Formula & Symmetry & Method & Bulk elastic modulus [GPa] & measured \\
\hline
SnSi4C5 & P3m1 & MACE-MPA-0 (machine-learned potential) & 192 & - \\
BaTiS3 & R3m & DFT (LDA) & 80 & BaTiS3 (P63/mmc): bulk modulus = 55.4 GPa (powder, synchrotron XRD in a diamond anvil cell) \\
ordered Al$_{0.5}$Ga$_{0.5}$Sb & P4/mmm, tetragonal & SevenNet-l3i5 (machine-learned potential) & 61 & - \\
HfTaVC3 & C2/c & PET-MAD-S 1.6 (machine-learned potential) & 240 & - \\